C40 VSi2 (P6422), -3% uniaxial strain along [11-20]; r2SCAN; density of states within about 0.2 eV of the Fermi level: 0.557 states/eV per atom
hexagonal MoHfN2 (P-6m2, no. 187); LDA; density of states within about 0.2 eV of the Fermi level: 0.272 states/eV per atom; mean Fermi velocity: 2.551 10⁵ m/s
hexagonal osmium (P63/mmc, no. 194); LDA+SOC; density of states within about 0.2 eV of the Fermi level: 0.607 states/eV per atom; mean Fermi velocity: 7.619 10⁵ m/s
FeB (Pnma); RPBE; density of states within about 0.2 eV of the Fermi level: 0.766 states/eV per atom; spin polarisation near the Fermi level: -74.54 %; largest spin moment on one atom: 1.207 μB [measured: ordered moment 1.1 μB (for Fe, 4 K, magnetisation)]
monoclinic NiCo2FeB2 (Cm, no. 8); LAK; density of states within about 0.2 eV of the Fermi level: 0.454 states/eV per atom; spin polarisation near the Fermi level: -28.89 %; largest spin moment on one atom: 2.863 μB
NbNiSi (F-43m); PBEsol; density of states within about 0.2 eV of the Fermi level: 0.917 states/eV per atom; mean Fermi velocity: 3.178 10⁵ m/s
SnSTe, two-dimensional (2D) nanosheet, in the unit cell of MoSTe; PBEsol; density of states within about 0.2 eV of the Fermi level: 0.875 states/eV per atom
monoclinic Sn3AgAu (C2, no. 5), +3.6% [001]/[010] shear strain; WC; density of states within about 0.2 eV of the Fermi level: 0.378 states/eV per atom; energy relative to the unstrained cell: 1.355 meV/atom; shear stress: 0.503 GPa